Relaxed structures from a DFT study of vanadium (V, which isn't a vacancy) on Al's site in AlP (F-43m)

They can include metastable forms and reference structures, such as a clean host or a free molecule. Learned potentials proposed many of the starting structures, and made any amorphous part.

A periodic cell (Al26P27V, charge +2), relaxed in r2SCAN:
54
Lattice="-8.2175 0 8.2175 0 8.2175 8.2175 -8.2175 8.2175 0" pbc="T T T"
Al -5.445 5.45 0.047
Al -2.76 2.764 0.058
Al -5.476 2.753 2.743
Al -2.746 5.479 2.747
Al -2.768 0.057 2.768
Al -0.054 2.765 2.761
Al -8.174 5.449 2.774
Al -5.452 8.174 2.764
P -4.108 4.114 4.11
P -6.852 6.856 4.12
P -9.582 9.587 4.125
Al -5.448 0.057 5.449
Al -0.045 5.45 5.446
Al -8.163 2.763 5.459
Al -2.74 2.752 5.475
Al -10.944 5.486 5.492
Al -5.473 5.479 5.469
Al -8.215 8.218 5.497
Al -2.764 8.171 5.455
Al -5.486 10.949 5.487
P -6.848 9.592 6.848
P -6.85 4.13 6.85
P -9.585 6.855 6.85
P -4.124 6.856 6.851
P -12.308 9.587 6.85
P -9.579 12.319 6.855
Al -5.455 2.764 8.161
Al -8.217 5.498 8.217
Al -2.772 5.45 8.168
Al -10.938 8.219 8.22
Al -5.497 8.218 8.216
Al -8.215 10.94 8.219
V -8.21 16.392 8.224
P -15.122 9.554 9.527
P -9.584 4.131 9.585
P -12.313 6.856 9.584
P -6.85 6.855 9.585
P -9.586 9.592 9.586
P -4.127 9.588 9.585
P -12.332 12.322 9.597
P -6.855 12.321 9.583
P -9.578 15.094 9.57
Al -5.489 5.487 10.944
Al -8.219 8.219 10.939
Al -10.949 10.947 10.949
P -9.583 6.856 12.313
P -12.326 9.605 12.328
P -6.851 9.588 12.31
P -15.054 12.323 12.32
P -9.599 12.32 12.335
P -12.325 15.055 12.327
P -9.522 9.54 15.136
P -12.318 12.321 15.056
P -15.078 15.095 15.078

A periodic cell (Al26P27V, atomic moments summing to 1.8 μB), relaxed in r2SCAN:
54
Lattice="-8.2175 0 8.2175 0 8.2175 8.2175 -8.2175 8.2175 0" pbc="T T T"
Al -2.735 2.741 0.008
Al -5.463 5.466 0.007
Al -2.75 0.014 2.749
Al -5.477 2.744 2.741
Al -0.006 2.743 2.737
Al -8.213 5.467 2.754
P -4.109 4.118 4.109
P -6.847 6.856 4.108
P -9.587 9.595 4.112
Al -5.467 0.014 5.468
Al -8.213 2.74 5.483
Al -2.74 2.744 5.476
Al -10.95 5.476 5.484
Al -5.478 5.485 5.477
Al -0.005 5.467 5.465
Al -8.218 8.219 5.478
Al -5.477 10.953 5.48
P -6.847 4.12 6.845
P -9.586 6.855 6.849
P -4.111 6.856 6.845
P -12.321 9.595 6.847
P -6.849 9.59 6.848
P -9.587 12.328 6.847
Al -5.479 2.743 8.209
Al -8.217 5.481 8.217
Al -2.754 5.468 8.209
Al -10.956 8.22 8.218
Al -5.479 8.219 8.218
Al -8.216 10.957 8.217
V -8.211 16.389 8.224
P -9.589 4.122 9.589
P -12.324 6.855 9.588
P -6.85 6.854 9.587
P -15.063 9.6 9.588
P -9.585 9.591 9.586
P -4.114 9.595 9.587
P -12.329 12.322 9.591
P -6.848 12.328 9.588
P -9.615 15.044 9.612
Al -10.957 5.485 10.958
Al -5.482 5.477 10.952
Al -13.691 8.224 10.96
Al -8.217 8.22 10.959
Al -10.956 10.952 10.958
P -9.587 6.855 12.326
P -12.326 9.593 12.329
P -6.848 9.596 12.324
P -15.062 12.322 12.322
P -9.59 12.321 12.332
P -12.325 15.059 12.327
Al -10.956 8.224 13.696
P -15.038 15.045 15.04
P -9.585 9.594 15.07
P -12.32 12.321 15.064

A periodic cell (Al26P27V, charge -2, atomic moments summing to 2.5 μB), relaxed in r2SCAN:
54
Lattice="-8.2175 0 8.2175 0 8.2175 8.2175 -8.2175 8.2175 0" pbc="T T T"
P -4.108 4.115 4.11
P -6.847 6.848 4.107
P -9.587 9.6 4.101
Al -5.473 5.492 5.487
Al -8.215 8.221 5.469
Al -10.959 10.948 5.484
P -6.843 4.119 6.842
P -9.59 6.856 6.846
P -12.348 9.595 6.847
P -6.839 9.594 6.847
P -9.59 12.328 6.842
P -4.091 6.851 6.852
Al -10.927 2.739 8.189
Al -8.216 5.474 8.218
Al -10.975 8.219 8.217
Al -5.456 8.222 8.219
V -0.011 8.217 8.21
Al -8.217 10.964 8.218
Al -10.933 13.702 8.241
Al -13.724 10.95 8.25
P -9.589 4.121 9.595
P -12.342 6.852 9.585
P -6.841 6.858 9.587
P -15.05 9.611 9.619
P -9.594 9.594 9.588
P -4.085 9.597 9.59
P -12.331 12.324 9.582
P -6.844 12.327 9.593
P -9.586 15.025 9.608
Al -13.723 8.238 10.941
Al -16.406 10.952 10.938
Al -8.233 13.7 10.948
Al -10.931 16.404 10.944
Al -10.959 5.492 10.951
Al -8.218 8.222 10.966
Al -5.473 10.947 10.953
Al -10.97 10.958 10.974
Al -13.691 13.681 10.959
P -9.585 6.848 12.327
P -12.326 9.571 12.329
P -6.847 9.599 12.335
P -15.067 12.326 12.323
P -9.584 12.325 12.328
P -12.326 15.07 12.328
Al -10.926 8.237 13.713
Al -13.678 10.96 13.682
Al -8.248 10.956 13.713
Al -16.419 13.702 13.706
Al -10.959 13.678 13.695
Al -13.72 16.403 13.711
P -9.614 9.627 15.027
P -15.064 15.024 15.05
P -12.322 12.326 15.073
Al -13.716 13.703 16.415

A periodic cell (Al26P27V, charge -4), relaxed in r2SCAN with forces of up to 0.10 eV/Å left:
54
Lattice="-8.2175 0 8.2175 0 8.2175 8.2175 -8.2175 8.2175 0" pbc="T T T"
Al -5.517 8.217 2.724
P -4.096 4.096 4.119
P -6.841 6.827 4.125
P -9.573 9.577 4.128
Al -10.952 5.458 5.493
Al -5.476 5.462 5.51
Al -8.192 8.206 5.489
Al -2.722 8.181 5.48
Al -10.947 10.926 5.501
P -9.574 12.324 6.847
P -6.83 4.077 6.857
P -9.568 6.836 6.872
P -4.087 6.824 6.862
P -12.33 9.572 6.862
P -6.823 9.594 6.854
Al -8.195 5.434 8.239
Al -10.957 8.205 8.239
Al -5.451 8.208 8.224
Al -8.2 10.96 8.233
Al -13.705 10.91 8.287
Al -10.885 13.714 8.265
P -9.582 4.079 9.609
P -12.336 6.837 9.589
P -6.828 6.843 9.592
P -15.085 9.52 9.579
P -9.581 9.59 9.609
P -4.073 9.575 9.597
P -12.308 12.33 9.588
P -6.83 12.328 9.61
P -9.504 15.098 9.555
Al -10.944 5.471 10.948
Al -8.237 13.72 10.939
Al -8.202 8.205 10.972
Al -16.375 10.901 10.955
Al -5.466 10.918 10.963
Al -10.955 10.963 10.985
Al -13.672 13.673 10.97
Al -10.899 16.375 10.953
P -9.578 6.827 12.323
P -12.333 9.568 12.313
P -6.832 9.575 12.344
P -15.056 12.327 12.32
P -9.574 12.342 12.337
P -12.317 15.072 12.341
Al -8.219 10.937 13.702
Al -13.677 10.96 13.683
Al -16.385 13.714 13.728
Al -13.724 16.366 13.75
P -9.649 9.611 14.99
P -12.336 12.34 15.079
P -15.145 15.097 15.129
V -8.284 8.293 16.38
Al -10.945 10.947 16.416
Al -13.745 13.731 16.404

A periodic cell (Al26P27V, charge -4, atomic moments summing to 2.6 μB), relaxed in r2SCAN:
54
Lattice="-8.2175 0 8.2175 0 8.2175 8.2175 -8.2175 8.2175 0" pbc="T T T"
P -4.107 4.122 4.107
P -6.839 6.847 4.094
P -9.586 9.595 4.105
Al -5.489 5.478 5.49
Al -8.204 8.209 5.464
Al -10.954 10.949 5.481
P -6.849 4.112 6.849
P -4.096 6.848 6.841
P -9.586 6.864 6.848
P -12.332 9.592 6.848
P -6.844 9.603 6.842
P -9.593 12.334 6.841
V -8.216 0.022 8.218
Al -8.218 5.474 8.218
Al -10.968 8.209 8.23
Al -5.465 8.212 8.206
Al -13.719 10.934 8.249
Al -8.217 10.967 8.22
Al -10.937 13.701 8.243
P -9.586 4.109 9.587
P -12.34 6.849 9.596
P -6.849 6.865 9.583
P -15.032 9.615 9.621
P -9.592 9.601 9.595
P -4.103 9.594 9.588
P -12.336 12.335 9.585
P -6.841 12.335 9.593
P -9.596 15.037 9.595
Al -10.942 5.479 10.946
Al -13.714 8.249 10.939
Al -16.402 10.934 10.935
Al -8.243 13.703 10.939
Al -10.93 16.403 10.934
Al -8.229 8.207 10.971
Al -5.481 10.949 10.956
Al -10.967 10.959 10.973
Al -13.698 13.691 10.957
P -9.596 6.85 12.343
P -12.324 9.584 12.326
P -6.849 9.594 12.331
P -15.067 12.334 12.317
P -9.583 12.334 12.336
P -12.327 15.076 12.325
Al -10.936 8.252 13.719
Al -8.251 10.933 13.721
Al -13.681 10.957 13.683
Al -16.409 13.703 13.714
Al -10.955 13.689 13.696
Al -13.722 16.402 13.72
P -9.617 9.615 15.034
P -12.318 12.332 15.069
P -15.055 15.036 15.058
Al -10.93 10.932 16.401
Al -13.713 13.702 16.41

A periodic cell (Al26P27V, charge -3, atomic moments summing to 2.7 μB), relaxed in r2SCAN:
54
Lattice="-8.2175 0 8.2175 0 8.2175 8.2175 -8.2175 8.2175 0" pbc="T T T"
V -8.214 8.217 0.003
P -4.109 4.121 4.108
P -6.845 6.85 4.099
P -9.594 9.596 4.104
Al -5.487 5.484 5.488
Al -8.214 8.216 5.465
Al -10.953 10.961 5.482
P -6.846 4.104 6.846
P -9.589 6.852 6.845
P -4.102 6.851 6.846
P -12.331 9.596 6.84
P -6.845 9.599 6.845
P -9.592 12.343 6.843
Al -8.218 5.469 8.217
Al -10.97 8.217 8.219
Al -5.465 8.218 8.216
Al -13.717 10.93 8.249
Al -8.217 10.978 8.218
Al -10.945 13.71 8.245
P -9.589 4.104 9.588
P -12.333 6.85 9.59
P -6.849 6.853 9.587
P -15.036 9.606 9.617
P -9.59 9.598 9.59
P -4.104 9.596 9.594
P -12.335 12.327 9.583
P -6.844 12.343 9.591
P -9.608 15.039 9.606
Al -10.946 5.484 10.948
Al -13.712 8.25 10.937
Al -16.404 10.931 10.935
Al -8.246 13.711 10.943
Al -10.939 16.405 10.94
Al -8.22 8.217 10.971
Al -10.97 10.96 10.973
Al -5.482 10.961 10.952
Al -13.691 13.688 10.963
P -9.59 6.85 12.336
P -12.324 9.578 12.328
P -6.841 9.596 12.331
P -15.069 12.326 12.319
P -9.581 12.325 12.335
P -12.327 15.073 12.326
Al -10.936 8.252 13.72
Al -8.25 10.928 13.721
Al -13.677 10.96 13.684
Al -16.406 13.711 13.712
Al -10.961 13.685 13.69
Al -13.713 16.405 13.714
P -9.612 9.605 15.04
P -15.042 15.038 15.049
P -12.316 12.325 15.072
Al -10.932 10.927 16.402
Al -13.706 13.709 16.409

A periodic cell (Al26P27V, charge -1, atomic moments summing to 2.3 μB), relaxed in r2SCAN:
54
Lattice="-8.2175 0 8.2175 0 8.2175 8.2175 -8.2175 8.2175 0" pbc="T T T"
Al -8.231 5.492 2.738
Al -5.473 8.218 2.749
P -4.107 4.112 4.11
P -6.842 6.843 4.117
P -9.591 9.589 4.113
Al -5.483 5.469 5.491
Al -8.212 8.217 5.477
Al -10.952 10.96 5.485
P -4.107 6.844 6.846
P -12.326 9.588 6.843
P -9.587 12.344 6.846
P -6.85 4.091 6.851
P -9.586 6.852 6.851
P -6.848 9.596 6.852
V -8.239 0.069 8.201
Al -8.217 5.466 8.217
Al -10.962 8.217 8.223
Al -5.471 8.216 8.215
Al -13.694 10.941 8.24
Al -8.215 10.976 8.22
Al -10.947 13.71 8.239
P -9.582 4.091 9.586
P -12.324 6.845 9.593
P -6.848 6.849 9.585
P -15.016 9.589 9.638
P -9.584 9.596 9.585
P -4.106 9.588 9.592
P -12.325 12.327 9.589
P -6.844 12.342 9.593
P -9.58 15.057 9.597
Al -10.948 5.47 10.948
Al -10.944 16.414 10.949
Al -8.219 8.216 10.96
Al -16.412 10.94 10.96
Al -10.961 10.955 10.967
Al -5.479 10.957 10.953
Al -13.692 13.69 10.959
P -9.588 6.842 12.321
P -12.327 9.584 12.326
P -6.843 9.589 12.324
P -15.062 12.327 12.326
P -9.588 12.331 12.326
P -12.325 15.069 12.328
Al -10.965 8.218 13.682
Al -8.236 10.949 13.685
Al -13.686 10.955 13.691
Al -16.411 13.711 13.702
Al -10.957 13.689 13.697
Al -13.707 16.415 13.706
P -9.659 9.623 14.991
P -12.329 12.332 15.065
P -15.061 15.06 15.07
Al -10.965 10.951 16.416
Al -13.702 13.711 16.422

A periodic cell (Al26P27V, charge +1, atomic moments summing to 1 μB), relaxed in r2SCAN:
54
Lattice="-8.2175 0 8.2175 0 8.2175 8.2175 -8.2175 8.2175 0" pbc="T T T"
Al -2.737 2.753 0.038
Al -5.443 5.449 0.035
Al -5.48 2.748 2.746
Al -0.025 2.746 2.742
Al -2.74 5.486 2.749
Al -2.761 0.041 2.763
Al -8.198 5.468 2.751
Al -5.464 8.199 2.757
P -4.108 4.117 4.109
P -6.857 6.858 4.111
P -9.58 9.592 4.118
Al -5.457 0.039 5.456
Al -8.193 2.743 5.478
Al -2.737 2.748 5.473
Al -10.948 5.478 5.488
Al -5.478 5.485 5.467
Al -0.021 5.469 5.466
Al -8.217 8.22 5.491
Al -2.748 8.198 5.465
Al -5.477 10.951 5.486
P -6.853 4.131 6.84
P -9.587 6.853 6.849
P -4.12 6.856 6.843
P -12.315 9.595 6.847
P -6.847 9.592 6.85
P -9.581 12.324 6.848
Al -5.477 2.756 8.179
Al -8.217 5.49 8.218
Al -2.773 5.451 8.181
Al -10.948 8.219 8.217
Al -5.485 8.22 8.218
Al -8.217 10.948 8.218
V -8.211 16.379 8.224
P -15.076 9.567 9.546
P -9.583 4.131 9.595
P -12.316 6.857 9.591
P -6.847 6.853 9.585
P -9.588 9.591 9.586
P -4.121 9.596 9.588
P -12.338 12.319 9.589
P -6.853 12.324 9.587
P -9.628 15.074 9.571
Al -5.486 5.48 10.948
Al -8.217 8.219 10.944
Al -10.955 10.953 10.95
P -9.579 6.858 12.323
P -12.323 9.601 12.327
P -6.855 9.592 12.317
P -15.059 12.322 12.325
P -9.592 12.322 12.33
P -12.326 15.056 12.327
P -9.571 9.559 15.115
P -12.312 12.316 15.065
P -15.028 15.071 15.081

A periodic cell (Al63P64V, charge +2), relaxed in r2SCAN:
128
Lattice="-10.9567 0 10.9567 0 10.9567 10.9567 -10.9567 10.9567 0" pbc="T T T"
Al -2.763 2.763 0.049
Al -5.476 5.476 0.009
Al -8.191 8.191 0.045
Al -5.49 2.75 2.748
Al -8.209 5.468 2.749
Al -2.749 5.488 2.749
Al -5.469 8.208 2.749
Al -2.768 0.049 2.766
Al -0.049 2.764 2.762
Al -10.914 8.191 2.766
Al -8.195 10.912 2.762
P -4.11 4.11 4.109
P -6.847 6.847 4.11
P -9.587 9.588 4.122
P -12.326 12.326 4.125
Al -5.479 0.01 5.478
Al -8.209 2.75 5.468
Al -2.749 2.75 5.488
Al -10.948 5.476 5.481
Al -5.479 5.477 5.478
Al -0.01 5.476 5.475
Al -13.693 8.219 5.485
Al -8.208 8.208 5.488
Al -2.75 8.209 5.468
Al -5.479 10.948 5.479
Al -10.956 10.955 5.497
Al -8.22 13.691 5.485
P -6.848 4.11 6.847
P -9.591 6.849 6.848
P -4.11 6.847 6.846
P -6.849 9.591 6.847
P -15.065 12.323 6.848
P -12.323 15.066 6.848
P -12.327 9.587 6.851
P -9.587 12.327 6.851
Al -8.19 0.049 8.189
Al -5.468 2.749 8.207
Al -10.909 2.763 8.194
Al -13.694 5.484 8.22
Al -8.208 5.489 8.207
Al -2.749 5.468 8.207
Al -16.428 8.219 8.222
Al -10.955 8.22 8.221
Al -5.489 8.208 8.206
Al -0.045 8.191 8.19
Al -2.763 10.911 8.195
Al -13.692 10.957 8.221
Al -8.221 10.954 8.22
Al -10.958 13.692 8.221
Al -5.486 13.691 8.22
Al -8.222 16.427 8.221
P -9.589 4.126 9.587
P -6.849 6.849 9.589
P -12.328 6.852 9.586
P -15.062 9.587 9.587
P -9.589 9.589 9.587
P -4.124 9.588 9.586
P -17.788 12.326 9.588
P -12.326 12.326 9.588
P -6.853 12.327 9.586
P -15.065 15.066 9.591
P -9.588 15.062 9.587
P -12.326 17.791 9.587
Al -8.194 2.764 10.906
Al -5.481 5.476 10.946
Al -2.768 8.191 10.91
Al -10.957 5.499 10.956
Al -13.693 8.22 10.959
Al -8.222 8.22 10.954
Al -16.416 10.955 10.958
Al -10.957 10.956 10.956
Al -5.499 10.955 10.955
Al -13.693 13.692 10.955
Al -8.222 13.692 10.958
Al -10.957 16.417 10.957
V -10.955 21.89 10.958
P -12.326 4.125 12.325
P -15.066 6.849 12.324
P -9.587 6.852 12.326
P -17.791 9.588 12.327
P -12.326 9.589 12.325
P -6.852 9.587 12.326
P -20.596 12.286 12.272
P -15.062 12.327 12.326
P -9.589 12.326 12.325
P -4.127 12.326 12.325
P -17.813 15.058 12.33
P -12.326 15.062 12.325
P -6.849 15.066 12.322
P -15.063 17.808 12.329
P -9.588 17.791 12.326
P -12.301 20.58 12.295
Al -8.221 5.485 13.693
Al -10.959 8.22 13.692
Al -5.486 8.219 13.691
Al -13.694 10.954 13.693
Al -8.222 10.958 13.691
Al -16.429 13.691 13.693
Al -10.956 13.692 13.692
Al -13.693 16.427 13.692
P -12.325 6.85 15.064
P -15.066 9.591 15.065
P -9.588 9.587 15.061
P -17.813 12.329 15.058
P -12.328 12.327 15.061
P -6.85 12.324 15.064
P -20.54 15.058 15.058
P -15.066 15.066 15.065
P -9.592 15.066 15.065
P -17.805 17.805 15.065
P -12.33 17.808 15.062
P -15.062 20.539 15.061
Al -8.222 8.219 16.427
Al -10.958 10.955 16.415
Al -13.694 13.691 16.428
Al -16.435 16.434 16.435
P -12.327 9.588 17.79
P -15.058 12.33 17.812
P -9.589 12.326 17.788
P -17.805 15.066 17.804
P -12.332 15.056 17.813
P -20.541 17.808 17.807
P -15.067 17.805 17.804
P -17.809 20.539 17.808
P -15.058 15.057 20.539
P -17.809 17.807 20.54
P -12.271 12.279 20.601
P -20.573 20.58 20.571

A periodic cell (Al63P64V, atomic moments summing to 1.8 μB), relaxed in r2SCAN:
128
Lattice="-10.9567 0 10.9567 0 10.9567 10.9567 -10.9567 10.9567 0" pbc="T T T"
Al -2.74 2.739 0.002
Al -5.472 5.472 0.003
Al -5.479 2.74 2.738
Al -0.001 2.74 2.739
Al -8.219 5.478 2.739
Al -5.478 8.22 2.74
Al -8.213 10.955 2.743
P -4.109 4.111 4.108
P -6.848 6.849 4.108
P -9.589 9.586 4.108
P -12.329 12.326 4.105
Al -5.479 0.004 5.478
Al -8.22 2.739 5.48
Al -2.738 2.739 5.476
Al -10.955 5.472 5.485
Al -5.479 5.479 5.478
Al -0.003 5.473 5.473
Al -13.694 8.213 5.48
Al -8.218 8.219 5.477
Al -2.74 8.22 5.479
Al -10.959 10.955 5.475
Al -5.477 10.957 5.479
Al -8.216 13.692 5.477
P -6.849 4.111 6.848
P -4.109 6.849 6.847
P -9.586 6.851 6.846
P -12.327 9.588 6.847
P -6.849 9.59 6.847
P -15.065 12.33 6.847
P -9.59 12.326 6.845
P -12.328 15.066 6.847
Al -10.954 2.739 8.218
Al -5.479 2.739 8.217
Al -13.695 5.476 8.218
Al -8.219 5.48 8.217
Al -2.739 5.478 8.217
Al -16.434 8.214 8.22
Al -10.957 8.217 8.217
Al -5.479 8.22 8.215
Al -13.697 10.957 8.216
Al -8.218 10.958 8.217
Al -2.742 10.955 8.216
Al -10.957 13.695 8.216
Al -5.477 13.692 8.217
Al -8.217 16.432 8.218
Al -10.955 19.165 8.21
P -9.586 4.111 9.586
P -12.326 6.848 9.587
P -6.848 6.85 9.584
P -15.066 9.588 9.587
P -9.587 9.588 9.586
P -4.109 9.584 9.588
P -17.806 12.326 9.584
P -12.327 12.327 9.586
P -6.847 12.325 9.588
P -15.065 15.066 9.585
P -9.589 15.067 9.588
P -12.327 17.806 9.586
Al -8.217 2.74 10.954
Al -10.957 5.477 10.957
Al -5.484 5.473 10.952
Al -13.696 8.217 10.957
Al -8.218 8.217 10.956
Al -16.438 10.955 10.955
Al -10.957 10.956 10.956
Al -5.476 10.955 10.958
Al -13.697 13.695 10.956
Al -8.218 13.695 10.956
Al -10.957 16.437 10.957
Al -13.703 19.166 10.958
V -10.956 21.904 10.957
P -12.328 4.11 12.327
P -9.588 6.849 12.325
P -15.066 6.85 12.328
P -17.805 9.585 12.326
P -12.327 9.588 12.326
P -6.848 9.588 12.325
P -20.536 12.332 12.334
P -15.067 12.325 12.324
P -9.588 12.328 12.326
P -4.108 12.326 12.329
P -17.805 15.064 12.327
P -12.326 15.066 12.325
P -6.849 15.066 12.327
P -15.073 17.795 12.324
P -9.586 17.806 12.326
P -12.335 20.532 12.336
Al -13.695 5.479 13.695
Al -8.219 5.476 13.694
Al -10.957 8.217 13.696
Al -5.48 8.214 13.693
Al -13.696 10.958 13.696
Al -8.217 10.957 13.696
Al -16.436 13.692 13.696
Al -10.957 13.695 13.697
Al -13.695 16.433 13.696
Al -10.959 19.164 13.704
Al -13.702 21.909 13.701
P -12.329 6.851 15.066
P -15.065 9.59 15.065
P -9.587 9.588 15.065
P -17.802 12.323 15.067
P -12.325 12.325 15.067
P -6.849 12.331 15.066
P -20.542 15.064 15.066
P -15.065 15.065 15.064
P -9.587 15.066 15.065
P -17.805 17.803 15.065
P -12.324 17.795 15.073
P -15.072 20.54 15.071
Al -8.219 8.214 16.433
Al -10.955 10.954 16.437
Al -13.697 13.693 16.436
Al -16.435 16.432 16.435
P -12.326 9.586 17.806
P -15.066 12.324 17.804
P -9.585 12.325 17.806
P -17.805 15.064 17.805
P -12.328 15.063 17.806
P -20.545 17.795 17.797
P -15.066 17.803 17.805
P -17.799 20.54 17.799
Al -19.169 21.91 19.169
P -12.334 12.333 20.537
P -15.065 15.064 20.542
P -17.797 17.795 20.546
P -20.535 20.531 20.534
Al -19.166 19.166 21.911

A periodic cell (Al63P64V, charge -1, atomic moments summing to 2.3 μB), relaxed in r2SCAN:
128
Lattice="-10.9567 0 10.9567 0 10.9567 10.9567 -10.9567 10.9567 0" pbc="T T T"
Al -10.969 8.237 2.73
Al -8.206 10.96 2.752
P -4.108 4.106 4.108
P -6.847 6.847 4.11
P -9.581 9.583 4.115
P -12.329 12.326 4.108
Al -5.478 5.475 5.479
Al -8.221 8.216 5.482
Al -10.954 10.954 5.47
Al -13.691 13.691 5.478
P -6.849 4.106 6.849
P -4.108 6.847 6.848
P -12.325 9.588 6.848
P -6.844 9.584 6.848
P -15.067 12.326 6.848
P -9.589 12.326 6.848
P -12.326 15.07 6.848
P -9.588 6.839 6.851
Al -8.224 5.465 8.226
Al -10.958 8.212 8.216
Al -5.477 8.216 8.224
Al -13.698 10.953 8.217
Al -8.214 10.957 8.215
Al -16.438 13.691 8.223
Al -10.954 13.7 8.218
Al -13.688 16.442 8.225
P -9.588 4.09 9.589
P -12.325 6.842 9.589
P -6.848 6.84 9.589
P -15.068 9.588 9.589
P -9.587 9.586 9.587
P -4.109 9.585 9.584
P -17.808 12.325 9.585
P -12.327 12.328 9.587
P -6.847 12.326 9.589
P -15.066 15.07 9.588
P -9.589 15.073 9.59
P -12.326 17.818 9.586
V -10.994 0.093 10.921
Al -10.957 5.459 10.956
Al -13.698 8.212 10.956
Al -8.216 8.211 10.957
Al -16.446 10.955 10.959
Al -10.957 10.956 10.957
Al -5.469 10.955 10.955
Al -19.177 13.678 10.982
Al -13.697 13.7 10.96
Al -8.216 13.701 10.955
Al -16.432 16.435 10.967
Al -10.956 16.454 10.958
Al -13.679 19.198 10.977
P -12.324 4.09 12.326
P -15.064 6.84 12.326
P -9.589 6.841 12.324
P -17.801 9.584 12.333
P -12.328 9.586 12.327
P -6.847 9.587 12.324
P -15.067 12.326 12.325
P -9.587 12.328 12.326
P -4.106 12.324 12.329
P -17.799 15.068 12.328
P -12.324 15.073 12.324
P -6.846 15.069 12.327
P -15.065 17.807 12.323
P -9.585 17.815 12.33
P -12.316 20.543 12.333
P -20.495 12.322 12.377
Al -13.688 5.465 13.689
Al -16.433 8.216 13.692
Al -10.956 8.212 13.696
Al -13.7 10.957 13.698
Al -8.216 10.954 13.697
Al -21.888 13.678 13.696
Al -16.438 13.693 13.702
Al -10.959 13.701 13.696
Al -5.475 13.69 13.691
Al -19.173 16.429 13.698
Al -13.695 16.443 13.698
Al -8.223 16.44 13.69
Al -16.431 19.172 13.696
Al -13.682 21.889 13.685
P -12.325 6.84 15.064
P -15.067 9.584 15.068
P -9.589 9.587 15.065
P -17.791 12.324 15.08
P -12.325 12.326 15.065
P -6.846 12.325 15.066
P -20.542 15.069 15.072
P -15.064 15.069 15.063
P -9.587 15.069 15.067
P -17.805 17.805 15.065
P -12.322 17.806 15.067
P -15.068 20.545 15.069
Al -13.69 8.216 16.434
Al -16.437 10.961 16.433
Al -10.959 10.955 16.443
Al -19.169 13.693 16.433
Al -13.701 13.695 16.436
Al -8.222 13.691 16.436
Al -21.904 16.435 16.438
Al -16.435 16.434 16.435
Al -10.966 16.439 16.43
Al -19.175 19.173 16.439
Al -13.695 19.171 16.432
Al -16.435 21.906 16.436
P -12.33 9.584 17.802
P -15.084 12.326 17.786
P -9.584 12.325 17.805
P -17.808 15.069 17.806
P -12.329 15.078 17.79
P -20.547 17.807 17.805
P -15.066 17.806 17.805
P -17.802 20.545 17.802
Al -13.717 10.959 19.152
Al -16.434 13.695 19.169
Al -10.974 13.698 19.157
Al -19.173 16.443 19.176
Al -13.699 16.431 19.171
Al -21.893 19.198 19.189
Al -16.44 19.171 19.175
Al -19.187 21.889 19.187
P -12.417 12.383 20.45
P -15.08 15.077 20.541
P -17.805 17.807 20.549
P -20.54 20.544 20.553
Al -13.711 13.697 21.896
Al -16.441 16.439 21.905
Al -19.186 19.195 21.902
